Simulation summary

[PBE] InGaN2 (space group P3m1), +1.5% biaxial strain in the (10-10) plane: c lattice constant = 5.645 angstrom, crystal density = 6.226 g/cc, average nearest-neighbor distance = 2.028 angstrom, shortest Ga–neighbor distance in the first coordination shell = 1.963 angstrom, largest Ga–ligand distance in the first coordination shell = 2.069 angstrom, strain component in the direction normal to (10-10) = -1.078 %
[r2SCAN] NbO2 (space group Fm-3m, #225) (remark: doubtful: it includes the strain energy of another functional's geometry): E − E_rutile = 195.9 meV/atom
[PBEsol] Bi4NO4Br (space group C2/m, #12): calculated band gap = 0.49 eV
[LDA] rutile WO2 (space group P42/mnm) (remark: without LO-TO splitting): highest optical phonon frequency at Γ = 773 1/cm
[TPSS] PtAgCu4 (space group Pm, #6): electronic density of states near the Fermi level (within about 0.2 eV) = 0.291 states/eV per atom
[PBE] Cu2OSe (space group P-4m2, #115), -0.8% biaxial strain in the (001) plane: strain component in the direction normal to (001) = 0.677 %
[LDA] ordered Ba0.5Ca0.5TiO3 (space group P4/mmm, #123), -2.4% biaxial strain in the (110) plane: calculated smallest direct gap = 1.962 eV
[PBEsol] HfMoCN (space group P3m1), +1.5% biaxial strain in the (0001) plane: unit cell dimension a = 3.041 angstrom, c lattice constant = 5.468 angstrom, crystal density = 11.39 g/cc, average nearest-neighbor distance = 2.197 angstrom, shortest Mo–neighbor distance in the first coordination shell = 2.160 angstrom, largest Mo–ligand distance in the first coordination shell = 2.199 angstrom
[PBEsol+SOC] simple cubic Sn: electronic density of states near the Fermi level (within about 0.4 eV) = 0.543 states/eV per atom
[PET-MAD-S 1.6 (machine-learned potential)] ordered Cd0.8Hg0.2Te (space group R3m, #160): atomic volume = 35.3 Å3/atom
[PBEsol] TaSbO5 (space group I4mm, #107): calculated smallest direct gap = 1.880 eV
[MACE-MPA-0 (machine-learned potential)] V4CN3 (space group P3m1), -0.75% uniaxial strain along [11-20] (remark: doubtful: it relaxed to a cell whose proportions differ from the given one's by over 8%): atomic volume = 10.8 Å3/atom
[PBE] YFeNi4Se8 (space group F-43m, #216), at 1.5 GPa: unit cell dimension a = 10.44 angstrom, crystal density = 5.903 g/cc, average nearest-neighbor distance = 2.453 angstrom, shortest Fe–neighbor distance in the first coordination shell = 2.443 angstrom, largest Fe–ligand distance in the first coordination shell = 2.443 angstrom, ΔV/V = -2.053 %
[GFN1-xTB (tight binding)] ordered Sn0.25Si0.75 (space group Fmm2, #42), +5.4% shear strain between [100] and [001]: strain energy = 5.808 meV/atom, shearing stress = 1.357 GPa
[PBEsol] ordered W0.75Mo0.25O3 (space group P4, #75), -0.5% biaxial strain in the (001) plane: strain component in the direction normal to (001) = 0.142 %
[SevenNet-0 (machine-learned potential)] Li6NBr3 (space group Fm-3m), at 8 GPa (remark: without LO-TO splitting): highest optical phonon frequency at Γ = 734 1/cm
[r2SCAN] ordered PbGe2.5Si2.5 (space group P3m1, #156), -1.6% biaxial strain in the (0001) plane: unit cell dimension a = 4.022 angstrom, c lattice constant = 20.29 angstrom, crystal density = 5.362 g/cc, average nearest-neighbor distance = 2.428 angstrom, shortest Si–neighbor distance in the first coordination shell = 2.384 angstrom, largest Si–ligand distance in the first coordination shell = 2.570 angstrom
[LDA] ordered Mg2Sn0.5Si0.5O4 (space group P3m1, #156), +0.5% uniaxial strain along [0001]: electron effective mass m* = 0.42 mₑ
[PBE] MgMnOS (space group Cm, #8) (remark: doubtful): hole conductivity effective mass (directional harmonic mean) = 1.051 mₑ
[r2SCAN] La3AgSiS7 (space group P63, #173), -0.75% uniaxial strain along [0001]: atomic volume = 23.0 Å3/atom; vs experimental value: unstrained La3AgSiS7 (P63): volume 22.67 Å³/atom (293 K, diffraction)
[r2SCAN] CSi3O8 (space group C2/m, #12) (remark: doubtful: two programs disagree under PBEsol): unit cell dimension a = 8.554 angstrom
[PBEsol+D3(BJ)] GaAs: Hill-averaged Poisson ratio = 0.245, empirically estimated Vickers hardness = 6.662 GPa, longitudinal wave velocity of the polycrystalline aggregate = 4.899 km s⁻¹, transverse wave speed cT in a polycrystalline solid = 2.845 km s⁻¹, θD from elastic constants = 335.3 K; vs experimental value: Poisson's ratio 0.24, Vickers hardness 7.5 GPa (sphalerite, 50 g load), longitudinal speed of sound 5150 m/s, transverse speed of sound 3.35 km/s (single crystal, 300 K, piezoelectrically active shear mode), Debye temperature 345 K (zincblende, 0 K, from elastic constants)
[r2SCAN] TiMoN2 (space group Cc): shortest N–neighbor distance in the first coordination shell = 2.111 angstrom, largest N–ligand distance in the first coordination shell = 2.218 angstrom
[r2SCAN] Hf2ZrNbO8 (space group Pmm2) (remark: doubtful: it includes the strain energy of another functional's geometry): formation energy = -3.53 eV/atom